First-principles data

(010)-oriented gallium niobate surface (space group Cmmm), 6.7 Å film
functional: HSE06@PBE
ionization potential: 8.48 eV

(100)-oriented ordered W0.5Mo0.5 surface (space group C2/m), 4.4 Å film
functional: DFT (r2SCAN)
mean distance to the nearest neighbour: 2.577 Å
distance between the film's outermost nuclei: 2.099 Å
shortest distance between two atoms: 2.534 Å

CoCuAl2 (space group P4/mmm), Cd substituting for Al, 1 in 16
functional: PET-OMat-S (machine-learned potential)
substitution energy: 1.55 eV

Mo4FeCoB4 (space group P4/m)
functional: DFT-LDA
remark: doubtful: it includes the strain energy of another functional's geometry
formation energy: -0.45 eV/atom

Ge3 Si1 Sn2 (space group P3m1), tin-site antimony (next to 4 Ge), 1 in 8
functional: DFT-LDA
density of states within about 0.4 eV of the Fermi level: 0.164 states/eV per atom

InGaN2 (space group P3m1), neutral Ga vacancy, under -1% of biaxial strain in the (0001) plane (on the ordered crystal's own axes), 36-atom cell
functional: DFT (PBE)
remark: doubtful: the moment doesn't fit the electron count, so bands are partly filled on this k-mesh
net spin moment of the cell: 2.779 μB
largest spin moment on one atom: 0.430 μB

aluminum nitride (space group Fm-3m)
functional: DFT-LDA
shear modulus (Hill average): 251.7 GPa
Young's modulus (Hill average): 575.4 GPa
elastic constant C11: 489.2 GPa
elastic constant C12: 158.6 GPa
elastic constant C44: 333.6 GPa
Poisson's ratio (Hill average): 0.143
experimental value: AlN (P63mc): shear modulus 130 GPa; AlN (hexagonal, P63mc): Young's modulus 310 GPa; AlN (wurtzite, P63mc): Poisson's ratio 0.239

In2 Pt1, (111) slab, about 15 Å thick, with Al for the outermost In
functional: DFT (PBEsol)
density of states within about 0.2 eV of the Fermi level: 0.405 states/eV per atom

In3Ga3Se4Te2 (space group Cm), sheet, 1 layer
functional: DFT-LDA
remark: doubtful
ionization potential: 5.87 eV

ordered Mg2Sn0.5Si0.5O4 (space group F-43m)
functional: DFT (PBE)
formation energy: -2.44 eV/atom

Hf2CSn MAX phase
functional: DFT (r2SCAN)
lattice constant a: 3.330 Å
lattice constant c: 14.38 Å
experimental value: a = 3.32, c = 14.388 Å

L10 PdNi (space group P4/mmm)
functional: DFT (PBEsol)
elastic constant C12: 127.0 GPa
elastic constant C13: 182.4 GPa
elastic constant C33: 258.8 GPa
elastic constant C44: 122.9 GPa
largest spin moment on one atom: 0.766 μB
Poisson's ratio (Hill average): 0.327